DFT results

ordered Hf0.75Zr0.25O2 [P1] by r2SCAN+rVV10 => cell volume per atom 11 Å3/atom
MgHfO3 [R-3], (0001) surface plane, on: anion by DFT (r2SCAN) => E_ads(H) on an anion 1.86 eV
scheelite-type BaMoO4 [I41/a] by G₀W₀@r2SCAN => computed G₀W₀ quasiparticle band gap 6.49 eV; vs lab value: optical gap 4.5 eV (scheelite, powder, ball-milled 5 h at 500 rpm, crystallite size 24 nm, UV-Vis absorption)
Cu2Pd3Se4 [P21/c] by DFT-PBEsol => cell volume per atom 17 Å3/atom
Ti2CN [R-3m] by DFT (r2SCAN) => heat of formation -1.5 eV atom⁻¹
ZrNbAl6 [P4/mmm], (101) surface plane by r2SCAN+rVV10 => work function φ 4.4 eV
chalcopyrite MgSiAs2 by DFT (r2SCAN) => shallow-donor binding energy in the hydrogenic effective-mass approximation 42.5 meV, donor Bohr radius 15.6 Å, effective static dielectric constant seen by a point charge 10.8
double perovskite NaBa2ReO6 by r2SCAN+rVV10 => net magnetization 0.0 Bohr magnetons per atom
half-Heusler TiPtSn [F-43m] by hybrid DFT (HSE06) => computed min. direct gap 2.18 eV, computed band gap including spin-orbit coupling 1.25 eV
V2AlC MAX phase [P63/mmc], (0001) surface by the study of a molecule's splitting in DFT (r2SCAN, on a path from the gas that only a learned potential relaxed) (remark: on the V side of (0001)) => DFT-r2SCAN reaction barrier for H2 dissociation starting from the free molecule and clean surface 0 eV
In3TeS3 [I-43m], (100) surface by DFT (r2SCAN) (remark: on (100), O next to In, H to Te, at a higher saddle than the lowest, with the bond at 1.79 Å) => ETS(H2O dissociation, r²SCAN) 0.649 eV
filled skutterudite NdFe4P12 by r2SCAN+rVV10 (remark: 4f moments left out) => net magnetization 0.0 Bohr magnetons per atom; vs lab value: saturation moment per atom 0.101 μB (filled skutterudite, single crystal, 1.4 K, at 5 T, magnetization)
Lu2Cu2O5 [Pna21], (001) surface plane by DFT (r2SCAN) => surface energy per unit area 1.2 J/m^2
CaMnSi [P4/nmm] by DFT (r2SCAN) => max. atomic moment 3.75 μ_B, magnetic polarization J 0.00 T, Fermi-level spin polarization magnitude 0.00 %, energy of the lowest non-ferromagnetic order relative to the ferromagnetic state -300 meV per magnetic atom; vs lab value: ordered moment 3.27 μB (powder, for Mn, neutron diffraction)
La3BiO6 [R-3] by HSE06, of the electrons alone, at long wavelengths => n 2.054, birefringence 0.042
K4SrI6 [R-3c], (12-32) surface plane by r2SCAN+rVV10 => surface energy per unit area 0.2 J/m^2